{"compound": "CsCl-type YMg", "measured": "volume 27.20 Å³/atom (diffraction)", "method": "HSE06+D3", "atomic volume [A^3/atom]": 26.1}